First-principles data

Crystal & Symmetry & System & measured & Functional & Remark & Result \\
\hline
2H-stannic sulfide & - & Hf-on-Sn substitution (Hf$_{Sn}$), 1-in-9 replacement & SnS2 (P-3m1): band gap 2.1 eV (n-type) & r2SCAN+D3(BJ)-ATM & - & theoretical largest eigenvalue gap in the neighborhood of the Fermi level 1.494 eV; theoretical HOMO-LUMO gap 1.494 eV \\
GeCr2SiTe6 & R3 & - & - & rev-vdW-DF2 & - & theoretical largest eigenvalue gap in the neighborhood of the Fermi level 0.270 eV; theoretical HOMO-LUMO gap 0.270 eV \\
trigonal magnesium tin bromide MgSn$_{2}$Br$_{6}$ & P-31m & neutral Mg-on-Sn antisite defect (Mg$_{Sn}$), 27 atoms per supercell & - & HSE06@PBE & - & theoretical largest eigenvalue gap in the neighborhood of the Fermi level 2.666 eV; theoretical HOMO-LUMO gap 2.666 eV \\
Föppl-structure dilithium peroxide & - & neutral O vacancy (V$_{O}$), 32 atoms per supercell & undoped LiO (P63/mmc): optical gap 3.0 eV (powder, 295 K, UV/Vis diffuse reflectance) & HSE06@PBE & - & theoretical largest eigenvalue gap in the neighborhood of the Fermi level 4.482 eV; theoretical HOMO-LUMO gap 4.482 eV \\
hexagonal SiO$_{2}$ (silicon(IV) oxide) & P6$_{3}$22 & Ge-on-Si substitution (Ge$_{Si}$), 1-in-12 replacement & undoped SiO2 (phase not stated): band gap 8.8 eV (approximate value) & PBE0@PBE & - & theoretical largest eigenvalue gap in the neighborhood of the Fermi level 7.800 eV; theoretical HOMO-LUMO gap 7.800 eV \\
triclinic Sn$_{2}$S$_{3}$Se & P1 & Al-on-Sn substitution (Al$_{Sn}$) (site 3 of 4), 1-in-8 replacement & - & DFT-LDA & - & theoretical largest eigenvalue gap in the neighborhood of the Fermi level 0.322 eV; theoretical HOMO-LUMO gap 0.000 eV \\
ferroelectric lithium metaniobate & R3c & - & band gap 4.0 eV (approximate) & BLYP & - & theoretical largest eigenvalue gap in the neighborhood of the Fermi level 3.439 eV; theoretical HOMO-LUMO gap 3.439 eV \\
trigonal yttrium aluminum indium nitride Y$_{3}$Al$_{2}$InN$_{6}$ & P31m & neutral N vacancy (V$_{N}$) (next to 1 In and 3 Y), 36 atoms per supercell & - & mBJ & doubtful & theoretical largest eigenvalue gap in the neighborhood of the Fermi level 0.736 eV \\
monoclinic HfSi$_{3}$O$_{8}$ & C2/m & N-on-O substitution (N$_{O}$) (site 2 of 3), x_N = 12.5% & - & HSE06@PBE & - & theoretical largest eigenvalue gap in the neighborhood of the Fermi level 2.394 eV; theoretical HOMO-LUMO gap 2.310 eV; total magnetic moment per cell 1 Bohr magnetons; highest spin magnetic moment among all atomic sites 0.275 Bohr magnetons \\
trigonal Ga$_{5}$AlP$_{4}$As$_{2}$ & P3m1 & Zn-on-Ga substitution (Zn$_{Ga}$) (site 3 of 5), 1-in-15 replacement & - & PBEsol+D3(BJ) & - & theoretical largest eigenvalue gap in the neighborhood of the Fermi level 0.241 eV; theoretical HOMO-LUMO gap 0.000 eV \\
TlAlF4 & I4/mcm & - & - & HSE06@PBE & - & theoretical largest eigenvalue gap in the neighborhood of the Fermi level 5.508 eV; theoretical HOMO-LUMO gap 5.508 eV \\
trigonal In$_{3}$GaTeSe$_{3}$ & P3m1 & S-on-Te substitution (S$_{Te}$), 1-in-4 replacement & - & r2SCAN+D3(BJ) & - & theoretical largest eigenvalue gap in the neighborhood of the Fermi level 0.651 eV; theoretical HOMO-LUMO gap 0.651 eV \\